{"formula": "berlinite (AlPO4)", "sg": "#152", "xc": "r2SCAN", "volume per atom [A^3/atom]": 12.9, "expt.": "volume = 12.89 Å³/atom (diffraction)"}
{"formula": "Al4 C5 Hf2", "sg": "#166", "xc": "r2SCAN", "E_f [eV per atom]": -0.53}
{"formula": "Cs4Fe2O3Te2", "sg": "P-3m1", "xc": "r2SCAN+rVV10", "net magnetic moment μ [μB/atom]": 0.00}
{"formula": "PaBeGa", "sg": "P63/mmc", "xc": "r2SCAN", "net magnetic moment μ [μB/atom]": 0.00}